Calculated properties

Calculations on a nanosheet of H2S2Sr in P-3m1, No. 164 (2-layer slab) with r²SCAN+D4 yield a mean electron effective mass of 0.71 electron masses. Calculations on a Mo atom occupying a Ta lattice site (Mo_{Ta}) in FeGeTa in P6_3mc, No. 186 (sublattice concentration 1/12) with r²SCAN yield a lattice constant a of 4.126 Å, a lattice constant c of 5.959 Å, a mean distance from the doped site to its 14 nearest neighbours of 2.841 Å and a change in volume per atom of -0.361 %. Calculations on Si substituting for C (site 3 of 3) in Ti8C4O3 in C2/m (1 in 8) with HSEsol yield a density of states within about 0.4 eV of the Fermi level of 0.329 states/eV per atom. Calculations on a S atom occupying a Te lattice site (S_{Te}) in Cd2Hg2Se3Te in R3m, No. 160 (sublattice concentration 1/4) with DFT-LDA yield a computed gap between filled and empty levels of 0.000 eV. With HSE03, we obtain for CoInNiSb in Pmma, No. 51 a density of states within about 0.4 eV of the Fermi level of 0.363 states/eV per atom, a spin polarisation near the Fermi level of -1.67 % and a largest spin moment on one atom of 1.598 μB. Calculations on GaRh3 in Pm-3m, No. 221 with GGA-PBEsol yield a volume of 13.6 Å³ per atom. With GGA-PBEsol, we obtain for Ag7Cu3(010) in Amm2, No. 38 (film 6.0 angstroms in thickness) a work function of 4.48 eV. Calculations on Li on a lattice site (Li_{C}) in rhombohedral graphite (carbon) in R-3m, No. 166 (sublattice concentration 1/50) with r²SCAN (remark: doubtful: it includes the strain energy of another functional's geometry) yield a substitution energy of 6.54 eV. With r²SCAN, we obtain for a neutral native Y interstitial (Y_{i}) in CuGa4Pt3Y2 in P-4m2, No. 115 (30 atoms per supercell) a density of states within about 0.4 eV of the Fermi level of 0.444 states/eV per atom. With GGA-PBEsol, we obtain for Co3Fe2Pd3 in P-1, No. 2 a computed band gap of 0.00 eV. Calculations on Zn11CdS2Se10 in R3 (far pair) with GGA-PBEsol (remark: doubtful: the reference from which the result counts may be unsound) yield an interaction energy of the pair (negative for attraction) of 0.044 eV. With PET-MAD-S 1.6 (machine-learned potential), we obtain for RuSb2Y6 in P-62m, No. 189 a formation energy of -0.82 eV per atom. Calculations on AlInO2Sr6 in Fm-3m, No. 225 with HSE (remark: doubtful: it includes the strain energy of another functional's geometry) yield a formation energy of -1.25 eV per atom. Calculations on a neutral Hg monovacancy (V_{Hg}) (site 3 of 3) in Hg3S8Zn5 in Pm, No. 6 (32 atoms per supercell) with BEEF-vdW (remark: doubtful: the moment doesn't fit the electron count, so bands are partly filled on this k-mesh) yield a net spin moment of the cell of 1.116 μB and a largest spin moment on one atom of 0.184 μB. Calculations on a Sn atom occupying a Ge lattice site (Sn_{Ge}) in Ge2N2O in Cm, No. 8 (sublattice concentration 1/12) with HSE yield a substitution energy of 1.28 eV. Calculations on CoInTi2(110) in C2/m, No. 12 (film 9.0 angstroms in thickness) with WC (remark: doubtful: it includes the strain energy of another functional's geometry) yield a surface energy of 1.92 J/m². Calculations on the (010) surface of ScPd in Cmcm (9.8 Å film) with HSE yield a work function of 3.36 eV. Calculations on As4Nb5 in I4/m, No. 87 with r²SCAN yield a lattice constant a of 9.895 Å and a lattice constant c of 3.469 Å. Calculations on a neutral Cu monovacancy (V_{Cu}) in AuCuMg4Rh2 in R-3m, No. 166 (32-atom supercell, elemental reference states) with r²SCAN yield a formation energy of 0.50 eV. With r²SCAN, we obtain for N substituting for O (next to 1 Sc and 2 V) in Sc2V3O8 in C2/m (1 in 16) a density of states within about 0.4 eV of the Fermi level of 0.272 states/eV per atom, a spin polarisation near the Fermi level of 99.17 %, a net spin moment of the cell of 9 μB and a largest spin moment on one atom of 1.431 μB. Calculations on a neutral Cu monovacancy (V_{Cu}) (site 4 of 5) in AgCu5Ni in I4mm, No. 107 (35 atoms per supercell) with r²SCAN yield a density of states within about 0.4 eV of the Fermi level of 0.542 states/eV per atom. With r²SCAN, we obtain for a K atom occupying a Sr lattice site (K_{Sr}) in InPd4Sr in F-43m, No. 216 (x_K = 25%) (remark: doubtful) a density of states within about 0.4 eV of the Fermi level of 0.442 states/eV per atom. With BLYP, we obtain for a (010) slab of RbVO3 (rubidium metavanadate) in Pbcm, No. 57 (film 22.6 angstroms in thickness) an electron affinity of 2.95 eV. In the lab, GeS (Pnma) shows an electron affinity of 4.11 eV (photoemission ionisation energy minus band gap). With HSE06@PBE, we obtain for a (11-20) slab of GeS (germanium(II) sulfide) in R3m, No. 160 (film 11.3 angstroms in thickness) an electron affinity of 3.83 eV.